Calculated properties

SrCu5P3 [Cmcm, orthorhombic], wavelength: 633, thickness: 10; r2SCAN, for the best-conducting or the mean polarisation (remark: above a zero of ε1 at 1.71 eV that is too damped to count); energy of the lowest plasmon for the best-conducting or the mean polarisation: 16.15 eV
hexagonal YGaO3 [P63cm, hexagonal]; r2SCANh (remark: without LO-TO splitting); highest zone-center phonon frequency: 733 cm⁻¹
NOBr [P21/c]; r²SCAN; distance of the first peak above the first inflection: 0.4 eV
ZnCrO4 [Cmcm, orthorhombic], temperature: 300; Boltzmann equation in the hybrid HSE06; mean lattice thermal conductivity at 300 K by the Boltzmann equation in HSE06: 3.14 W/(m K); lattice thermal conductivity in its worst direction at 300 K by the Boltzmann equation in HSE06: 2.31 W/(m K); ratio of the best direction's lattice thermal conductivity to the worst's at 300 K by the Boltzmann equation in HSE06: 1.86; mean width of the phonons, as a share of their frequency, at 300 K by the Boltzmann equation in HSE06: 3.94 %; share of the lattice thermal conductivity that is tunnelling between modes at 300 K by the Boltzmann equation in HSE06: 12.41 %
defect chalcopyrite CdAl2Se4, temperature: 300, grain: 20; PBEsol; lattice thermal conductivity in its best direction at 300 K by the Boltzmann equation in PBEsol: 4.43 W/(m K); mean lattice thermal conductivity with one isotope of each element at 300 K by the Boltzmann equation in PBEsol: 4.41 W/(m K); share of the heat-carrying phonons' scattering that is by four-phonon collisions at 300 K by the Boltzmann equation in PBEsol: 10.0 %; free path beyond which half of the heat is carried at 300 K by the Boltzmann equation in PBEsol: 82.0 nm; lattice thermal conductivity along a at 300 K by the Boltzmann equation in PBEsol: 4.28 W/(m K); lattice thermal conductivity along b at 300 K by the Boltzmann equation in PBEsol: 4.28 W/(m K)
CdAl4Sb4S [R3m, rhombohedral]; AMSET without the carriers' screening of phonons (r2SCAN's bands fitted to HSE06's, with spin-orbit coupling); share of polar phonons in the pure crystal's scattering of holes at 600 K: 89 %; ratio of the best axis's peak power factor with holes at 600 K by AMSET to the worst axis's at that doping: 17.4; peak power factor with holes at 600 K by AMSET along the best axis: 9.4 μW/(cm K²); conductivity with 10¹⁹ holes per cm³ at 600 K by AMSET: 82 S/cm; mobility with 10¹⁹ holes per cm³ at 600 K by AMSET: 51 cm²/(V s)
Cs2Sn2O3 [Pnma]; phonons at Γ and the response to a field (r2SCAN+rVV10); static permittivity, as AMSET was given it: 7.6; polar phonon's effective energy: 26 meV
Y2Ge [Cmcm, orthorhombic]; r²SCAN; formation energy: -0.75 eV per atom
SrHfSiO5 [C2/c, monoclinic]; r2SCAN+rVV10; volume: 13.2 Å³ per atom
CdZn3Te4 [I-42m, tetragonal]; r²SCAN; shear modulus: 22 GPa; Young's modulus: 56 GPa
Mg2CdSe3 [Cc, monoclinic], gap: G0W0, wavelength: 193, period: 100, width: 30, height: 150; r2SCAN with the gap of G0W0@r2SCAN, with independent particles; film's refractive index n at 193 nm: 2.81; film's extinction coefficient k at 193 nm: 1.13
alpha-SrSiO3 [C2/c]; r2SCAN+rVV10; volume: 14.7 Å³ per atom [experiment: volume = 14.92 Å³/atom (293 K, diffraction)]
PbLu2Se4(102) slab [Pnma, orthorhombic]; r²SCAN; surface energy: 0.61 J/m²
ZnGa2GeN4 [Pmn21, orthorhombic], temperature: 300; Boltzmann equation in r2SCAN; mean lattice thermal conductivity at 300 K by the Boltzmann equation in r2SCAN: 91.04 W/(m K); lattice thermal conductivity in its worst direction at 300 K by the Boltzmann equation in r2SCAN: 88.91 W/(m K); ratio of the best direction's lattice thermal conductivity to the worst's at 300 K by the Boltzmann equation in r2SCAN: 1.07; mean width of the phonons, as a share of their frequency, at 300 K by the Boltzmann equation in r2SCAN: 0.45 %; share of the lattice thermal conductivity that is tunnelling between modes at 300 K by the Boltzmann equation in r2SCAN: 0.25 %
cation-ordered wurtzite Zn3WN4; an optimally tuned hybrid (PBE-based); tuned share of exact exchange at short range: 17.1 %; spread of the Wannier function that it's tuned on: 1.71 Å²
TbNiIn2 [Cmcm]; r²SCAN; plasma energy in r2SCAN: 3.68 eV; resistivity at 300 K of a square wire 8 nm wide in r2SCAN: 30.8 μΩ cm; phonon-limited resistivity at 77 K by Ziman's formula in r2SCAN: 4.99 μΩ cm; Drude lifetime of the electrons at 300 K: 14.16 fs; rise of the phonon-limited resistivity with temperature at 300 K in r2SCAN: 0.348 % per K; ratio of the highest to the lowest resistivity by direction in r2SCAN: 1.80